First-principles data

## In2NAs (R3m), -2% biaxial strain in the (0001) plane
PBE results
remark: without LO-TO splitting
top zone-centre optical mode: 456 cm-1

## Ga3AlB2N6 (Cm)
r²SCAN results
remark: doubtful: it includes the strain energy of another functional's geometry
ΔE<sub>f</sub>: -0.37 eV/atom

## Cr<sub>2</sub>Se<sub>3</sub> (R-3, No. 148)
PBEsol results
a-axis length: 6.135 Å
lattice parameter c: 16.93 Å
ρ<sub>calc</sub>: 6.154 g/cm3
mean distance to the closest neighbouring atom: 2.484 Å
shortest center-to-vertex distance in the Se coordination polyhedron: 2.483 Å
d<sub>max</sub> from Se to its first coordination shell: 2.503 Å
measured: a = 6.25, c = 17.28 Å (diffraction); Cr2Se3 (M (monoclinic, I2/m), C2/m): density = 5.84 g/cm³ (X-ray density)

## Au4Ga7Al (Amm2)
PET-OMat-S (machine-learned potential) results
B<sub>0</sub>: 74 GPa

## Ba2PbSn3O9 (P4/mmm), +3% uniaxial strain along [100]
MACE-MPA-0 (machine-learned potential) results
V/N: 14.7 Å3/atom

## SrGeCO (R3m)
PBE results
V/N: 19.4 Å3/atom

## NiMo (P4/mmm)
PBEsol+SOC results
N(E) within ~0.2 eV of E<sub>F</sub>: 1.094 states/eV per atom
mean Fermi velocity ⟨v<sub>F</sub>⟩: 3.897 10⁵ m/s

## Al<sub>2</sub>GaInO<sub>6</sub> (R3, No. 146)
PBE+D3(BJ) results
B<sub>0</sub>: 195 GPa

## ZrHfC<sub>2</sub> (R-3m, No. 166), -1.2% uniaxial strain along [1-100]
PBE results
V/N: 12.7 Å3/atom

## corundum-type Mg4Ta2O9 (P-3c1)
MACE-MPA-0 (machine-learned potential) results
V/N: 11.2 Å3/atom
measured: volume = 10.82 Å³/atom (diffraction)

## CoNiCu (I4mm)
PBEsol results
N(E) within ~0.2 eV of E<sub>F</sub>: 0.888 states/eV per atom
mean Fermi velocity ⟨v<sub>F</sub>⟩: 3.194 10⁵ m/s
degree of spin polarisation around E<sub>F</sub>: -64.23 %
isotropic shear modulus μ (Hill approximation): 93.01 GPa
modulus of elasticity (Hill average): 242.3 GPa
elastic tensor component C<sub>11</sub>: 365.4 GPa

## VLi<sub>5</sub>P<sub>2</sub>O<sub>9</sub> (I4/mcm, No. 140), +0.5% biaxial strain in the (100) plane
PBE results
lattice parameter c: 7.922 Å
ρ<sub>calc</sub>: 2.821 g/cm3
mean distance to the closest neighbouring atom: 1.721 Å
shortest center-to-vertex distance in the P coordination polyhedron: 1.547 Å
d<sub>max</sub> from P to its first coordination shell: 1.568 Å
ε<sub>⊥</sub> (normal to the (100) plane): -0.301 %

## Ga<sub>2</sub>MnLa (P4/mmm, No. 123)
PBEsol results
a-axis length: 3.281 Å
lattice parameter c: 7.013 Å
ρ<sub>calc</sub>: 7.331 g/cm3
mean distance to the closest neighbouring atom: 2.789 Å
shortest center-to-vertex distance in the Mn coordination polyhedron: 2.672 Å
d<sub>max</sub> from Mn to its first coordination shell: 2.672 Å

## MoN (P6<sub>3</sub>/mmc, No. 194)
MACE-MPA-0 (machine-learned potential) results
lowest zone-center optical phonon frequency (negative if imaginary): 105.3 cm-1

## ZnCa<sub>3</sub>O<sub>4</sub> (Pm-3m, No. 221)
PBEsol results
V/N: 12.7 Å3/atom

## AgF (Pm-3m), +2% biaxial strain in the (001) plane
PBE results
remark: doubtful
N(E) within ~0.2 eV of E<sub>F</sub>: 0.111 states/eV per atom